Computed values

## CsMgAgO₂ (cesium magnesium silver oxide) [Cmme]
r2SCAN+D3(BJ) results
m_e*: 0.74 m_0

## HgZnSe₂ (mercury zinc selenide) [R3m]
MS-B86bl results
formation energy from the elements: -0.4 eV/atom

## B₄AsP₃ [P-43m]
GFN1-xTB (tight binding) results
atomic volume: 12 Å³/atom

## β-mercury sulfide, uniaxially strained by -1% along [001]
optPBE-vdW results
calculated band gap: 0.0 eV
experimental value: HgS (F-43m): optical gap 0.54 eV (film, absorption edge from transmission and reflection)

## K₃AlP₂ (potassium aluminum phosphide) [Ibam]
HSE results
calculated band gap: 1.6 eV

## intermetallic WMoRh₂ [P4/mmm]
r²SCAN results
formation energy from the elements: -0.2 eV/atom

## Ba₆S₅Te [C2/m], strained +6.75% in shear between [001] and [010]
PET-MAD-S 1.6 (machine-learned potential) results
elastic strain energy: 11.84 meV/atom
σ_shear: 1.638 GPa

## Ba3B2Ti3O12 [P-62m], +1.6% biaxial strain in the (0001) plane
GGA-PBEsol results
lowest q = 0 optical phonon frequency ν_opt (minus sign if imaginary): 53.51 cm^-1
mean high-frequency relative permittivity: 5.007
direction-averaged n(0): 2.238
birefringence Δn (n_e − n_o): 0.179